formula & space group & case & functional & remark & average volume per atom [Å^3/atom] & experiment \\
\hline
NbReS2Te2 & Pmn21 & - & r²SCAN+D3(BJ) & - & 22.2 & - \\
SrLaNiO4 & Cmcm & - & PET-OMat-S (machine-learned potential) & - & 13.3 & - \\
titanium niobium nitride TiNb$_2$N$_3$ & I4/mmm, tetragonal & - & GGA-PBEsol & - & 10.1 & - \\
Ti$_2$Ni intermetallic & Fd$\bar{3}$m, cubic & pressure: 1.5 GPa & GGA-PBEsol & doubtful: the cell may not be fully relaxed & 14.3 & Ti2Ni (Fd-3m) at ambient pressure: volume = 15.11 Å³/atom (diffraction) \\
LiZr$_2$NiIn intermetallic & Cmmm, orthorhombic & biaxially strained by +1% in the (001) plane & GGA-PBE & - & 18.7 & - \\
ZrTaSiGe & Pmmm & at 12 GPa & optB88-vdW & - & 16.5 & - \\
ordered Ba$_{0.5}$Sr$_{0.5}$TiO$_3$ & Fm$\bar{3}$m, cubic & biaxially strained by +1.5% in the (001) plane & PET-OMat-S (machine-learned potential) & - & 13.0 & - \\
copper platinum vanadium oxide Cu$_2$PtV$_2$O$_7$ & Imma, orthorhombic & - & PBE+U & - & 15.0 & - \\
LiAuSb & P4/nmm & - & r²SCAN & - & 22.5 & - \\
Y$_4$PO$_4$I & C2/m, monoclinic & - & GGA-PBEsol & - & 17.8 & - \\
tungsten titanium oxide WTiO$_4$ & Cmmm, orthorhombic & - & PET-OMAD-S (machine-learned potential) & - & 10.7 & - \\
manganese iron gallium fluoride MnFeGa$_2$F$_{10}$ & C2/m, monoclinic & - & GGA-PBE & - & 13.5 & - \\